DFT results

Compound, Space group, System, Functional, Mean atomic volume [Å³ per atom], measured
Be2SSe, "P-4m2, tetragonal", under 4.5 GPa pressure, HSE06, 14.9, -
scandium monoselenide, "P-6m2, hexagonal", -, optB88-vdW, 20.9, ScSe (Fm-3m): volume = 20.09 Å³/atom (diffraction)
BeAg2GeTe3Se, P1, +1.5% biaxial strain in the (001) plane, HSE06, 27.5, -
MgZn3Te4, "P3m1, trigonal", -, B3PW91, 30.3, -
Y2ScInN4, "P4/mmm, tetragonal", (001) plane strained biaxially by -1%, PET-MAD-S 1.6 (machine-learned potential), 13.2, -
CaZn3S2Se2, "R3m, rhombohedral", -, r²SCAN, 23.6, -
ZrNbMoCu, "F-43m, cubic", -, SCAN, 16.8, -
BaSr4N2S2, C2/m, -, r²SCAN, 26.1, -
Ga2TeS, "P6_3mc, hexagonal", under 4 GPa pressure, rVV10, 24.5, -
Sn2Cd3SSe4, "R3m, rhombohedral", -, vdW-DF2, 27.4, -
Zr2Nb2VN5, "P3m1, trigonal", -, PET-OMAD-S (machine-learned potential), 10.7, -
RbLiI2O6, "Pm, monoclinic", -, r²SCAN, 19.6, -
NiSnGe, "F-43m, cubic", -, r2SCAN+rVV10, 17.5, -
Sc3Ir2Ni, "Cmmm, orthorhombic", -, PBEsol, 16.0, -
CaPtSi3, "I4mm, tetragonal", -, SevenNet-0 (machine-learned potential), 17.8, -
AgAu2InSb2, "P-4m2, tetragonal", -, PBEsol, 23.3, -
sodium oxide, "Pnma, orthorhombic", -, optB88-vdW, 13.4, Na2O (Fm-3m): volume = 14.25 Å³/atom (diffraction)
TaRuNi4, "F-43m, cubic", -, MACE-MPA-0 (machine-learned potential), 12.3, -
Cu2CdSnTe4, I-42m, -, PBEsol, 29.4, -
Ca3ZnO4, Pm-3m, -, LDA, 12.2, -
MoNb4N5, "P-6m2, hexagonal", -, LDA, 10.3, -
BeZn2STe2, P63mc, -3% biaxial strain in the (11-20) plane, HSE06, 22.8, -
Zr3N, "R-3c, rhombohedral", -, AM05, 17.7, -
HgZnSeS, "Cc, monoclinic", under uniaxial strain of +1.2% in the [010] direction, HSE06, 24.4, -